| formula | symmetry | method | average volume per atom [Å³/atom] | observed |
|---|---|---|---|---|
| Au5Cu4Ga2 | C2/m, no. 12 | PET-OMat-S (machine-learned potential) | 15.5 | - |
| Cu3SbS4 | Fmm2, no. 42 | PET-OMat-S (machine-learned potential) | 19.8 | Cu3SbS4 (I-42m): volume 19.49 Å³/atom (diffraction) |
| Zr2Ag3 | P4/nmm, no. 129 | r²SCAN+D3(BJ)-ATM | 19.1 | - |
| silver chloride (AgCl) | R3m, no. 160 | PET-OMAD-S (machine-learned potential) | 25.5 | AgCl (Fm-3m): volume 21.33 Å³/atom (diffraction) |